Cd1 O2 Zn1 (space group P3m1) | GGA-PBE (remark: doubtful: so small a gap may close between the k-points) | theoretical VBM–CBM gap: 0.04 eV
4H hexagonal Ag | GFN1-xTB (tight binding) | atomic volume: 18.9 Å3/atom [experimental value: volume = 18.04 Å³/atom (diffraction)]
Bi3 Ca2 Mg4 Sb1 (space group P3m1) | GGA-PBEsol | electron effective mass: 0.29 mₑ
Co1 Fe7 (space group P2/m), -3% uniaxial deformation along [010] | GGA-PBEsol (remark: doubtful) | E_strain: 7.617 meV per atom
Cd1 Hg2 Se3 (space group Cm) | Stillinger-Weber (force field) | compression modulus: 52 GPa
Bi1 O3 Ru1 (space group R3c) | SevenNet-l3i5 (machine-learned potential) | Hill shear modulus: 39.62 GPa | VRH-averaged elastic modulus E: 108.5 GPa | single-crystal elastic constant C11: 235.4 GPa | single-crystal elastic constant C12: 165.5 GPa | single-crystal elastic constant C13: 113.0 GPa | single-crystal elastic constant C33: 124.8 GPa
WMo2NbTe8 (space group Pm) | PBE+D3(BJ) | electronic density of states near the Fermi level (within about 0.4 eV): 0.339 states/eV per atom
C2 Mo1 Ta1 (space group P-6m2), fixed TaNbC2 cell | GGA-PBEsol | nearest-neighbor distance averaged over all atoms: 2.124 Å | mean distance between the molybdenum site and the 5 closest atoms: 2.152 Å
NaPAsI (space group P4mm) | r²SCAN+rVV10 (remark: doubtful) | hole conductivity effective mass (directional harmonic mean): 0.920 mₑ
TiW7 (space group Cmmm) | GGA-PBEsol | electronic density of states near the Fermi level (within about 0.2 eV): 0.564 states/eV per atom
Be2 Cd1 Hg1 Se4 (space group P3m1), fixed CdHgBe2S4 cell | HSE06+D3(BJ) | theoretical direct gap E_g,dir: 1.855 eV
Co1 Lu4 Sn8 (space group Pmm2), (001) in-plane biaxial strain of -0.5% | MACE-MPA-0 (machine-learned potential) | atomic volume: 24.1 Å3/atom
Cu1 N2 Rb1 Sc1 (space group P-4m2) | GGA-PBE | a-axis length: 3.867 Å | c: 6.414 Å | mass density: 3.843 g cm⁻³ | nearest-neighbor distance averaged over all atoms: 2.296 Å | shortest Sc–neighbor distance in the first coordination shell: 2.105 Å | longest Sc bond length in the first coordination shell: 2.105 Å
beta′-TaRu, +2.4% uniaxial deformation along [100] | WC | atomic volume: 15.7 Å3/atom [experimental value: unstrained TaRu (P4/mmm): volume = 15.96 Å³/atom (diffraction)]
Ca1 O6 Sn1 Sr1 Zr1 (space group F-43m) | rVV10 | atomic volume: 14.1 Å3/atom
Ni4 P4 Sr1 Zr1 (space group C2/m), at p = 6 GPa | revPBE | electronic density of states near the Fermi level (within about 0.2 eV): 0.318 states/eV per atom